Computed values

## SnZnSb₂ in P4̄m2
optB88-vdW results
volume: 33 Å³ per atom

## Co₃Fe₅ in Cmmm
MEAM (force field) results
volume: 11 Å³ per atom

## Au3InSb in P2/m
DFT (LDA) results
volume: 21 Å³ per atom

## Ni in Fm3̄m, relaxed from fcc
DFT-r2SCAN results
volume: 11 Å³ per atom
expt.: volume 10.94 Å³/atom (293 K, diffraction)

## Cd2LiGe in F-43m, at 4.5 GPa
r2SCAN+D3(BJ) results
volume: 18 Å³ per atom

## Mo₅W₃N₈ in Cm, under biaxial strain of +3% in the (001) plane
PET-OMat-S (machine-learned potential) results
volume: 11 Å³ per atom

## O3-CoNaO₂ in R3̄m
DFT-PBEsol results
volume: 9 Å³ per atom

## 21R-SiC in R3m, +4.5% uniaxial strain along [0001]
Tersoff (force field) results
volume: 10 Å³ per atom
expt.: unstrained SiC (P3m1): volume 10.34 Å³/atom (diffraction)